DFT results

Ba<sub>2</sub>CdGe<sub>2</sub>O<sub>7</sub> [P-42<sub>1</sub>m] by PBE0@PBE → calculated direct gap E<sub>g</sub>,dir 5.493 eV
PbSnO3 [Amm2], +1.5% biaxial strain in the (010) plane by GGA-PBEsol → calculated direct gap E<sub>g</sub>,dir 1.833 eV; vs expt.: unstrained PbSnO3 (Fd-3m): band gap 2.8 eV (powder, UV-vis diffuse reflectance)
NaLiTaNbO<sub>6</sub> [R3] by PBE0 → calculated direct gap E<sub>g</sub>,dir 5.492 eV
BeZnO<sub>2</sub> [P3m1], +1.5% (0001) biaxial strain by GGA-PBE → calculated direct gap E<sub>g</sub>,dir 2.196 eV
1T-TiS2 [P-3m1], +1% biaxial strain in the (0001) plane by HSE06 → calculated direct gap E<sub>g</sub>,dir 1.113 eV
YSc4AlN6 [Pm], +2.4% shear strain between [001] and [010] by HSE06 → calculated direct gap E<sub>g</sub>,dir 1.153 eV
SrBr2 [P42/mnm] by GGA-PBE → calculated direct gap E<sub>g</sub>,dir 4.441 eV
HfPtSi [F-43m] by HSE06 → calculated direct gap E<sub>g</sub>,dir 2.778 eV
SrPbTi<sub>2</sub>O<sub>6</sub> [P4/mmm], keeping the SrCaTi<sub>2</sub>O<sub>6</sub> lattice by PBE+U → calculated direct gap E<sub>g</sub>,dir 2.749 eV
B<sub>6</sub>N<sub>5</sub>P [P-62m] by HSE06@PBE → calculated direct gap E<sub>g</sub>,dir 1.886 eV
Bi2O2ICl [Pmn21] by HSE06@PBE → calculated direct gap E<sub>g</sub>,dir 2.869 eV
SrC<sub>2</sub>-II [C2/c], ε_[001] = -2%, uniaxial by PBE0@PBE → calculated direct gap E<sub>g</sub>,dir 4.626 eV
Pb<sub>2</sub>TiSnO<sub>6</sub> [Pmm2] by r²SCAN → calculated direct gap E<sub>g</sub>,dir 2.364 eV
GeSi<sub>2</sub> [I-4m2] by LDA → calculated direct gap E<sub>g</sub>,dir 0.488 eV
Janus SnSSe [P3m1] by HSE06+D3(BJ) → calculated direct gap E<sub>g</sub>,dir 2.080 eV
Sn3Ge3N8 [Imm2] by GGA-PBEsol → calculated direct gap E<sub>g</sub>,dir 0.501 eV
YSc<sub>2</sub>GaN<sub>4</sub> [I4/mmm], keeping the YSc<sub>2</sub>InN<sub>4</sub> lattice by GGA-PBEsol → calculated direct gap E<sub>g</sub>,dir 0.538 eV
Ga<sub>4</sub>As<sub>3</sub>P [P-43m] by GGA-PBE → calculated direct gap E<sub>g</sub>,dir 0.442 eV; vs expt.: Ga4As3P (alloy, F-43m): band gap 1.72 eV (film, photoluminescence)
SrAl<sub>2</sub>TiO<sub>6</sub> [P4/mmm] by GGA-PBEsol → calculated direct gap E<sub>g</sub>,dir 0.892 eV
MoO<sub>3</sub>, ultrathin sheet, in-plane uniaxial ε = -0.5%, ⊥ shortest lattice translation by HSE03 → calculated direct gap E<sub>g</sub>,dir 3.754 eV
GaAlB<sub>2</sub>As<sub>4</sub> [Pmm2] by r²SCAN → calculated direct gap E<sub>g</sub>,dir 1.463 eV
rhombohedral MoSe<sub>2</sub> by LDA → calculated direct gap E<sub>g</sub>,dir 1.376 eV; vs expt.: MoSe2 (2H, P63/mmc): smallest direct gap 1.6 eV
aragonite-type PbCO<sub>3</sub>, +2% (001) biaxial strain, out-of-plane dimension fixed by GGA-PBE → calculated direct gap E<sub>g</sub>,dir 3.275 eV; vs expt.: unstrained PbCO3 (Pnma): band gap 4.4 eV
InGa<sub>2</sub>P<sub>2</sub>Sb [I-4m2] by HSE06 → calculated direct gap E<sub>g</sub>,dir 0.939 eV